HfPdSi (001) (space group Pnma, #62), 15.2 Å slab
functional: HSE03
remark: doubtful: the step to a band edge, which was taken from another method's bands, may not hold here
computed energy gap: 0.00 eV

baddeleyite-type HfO₂ (010), 7.8 Å slab
functional: HSE06@PBE
computed energy gap: 3.41 eV
experiment: bulk HfO2 (monoclinic, P21/c): band gap = 5.54 eV (single crystal, optical measurement quoted from earlier work)

GeSn₂S₃Se₃ (space group Cm, #8), ultrathin sheet, layer count 2
functional: PBE0@PBE
computed energy gap: 1.75 eV

ordered GaP₀.₅As₀.₅ (space group P3m1, #156)
functional: HSE
computed energy gap: 1.53 eV
experiment: GaP0.5As0.5 (alloy, F-43m): band gap = 2.05 eV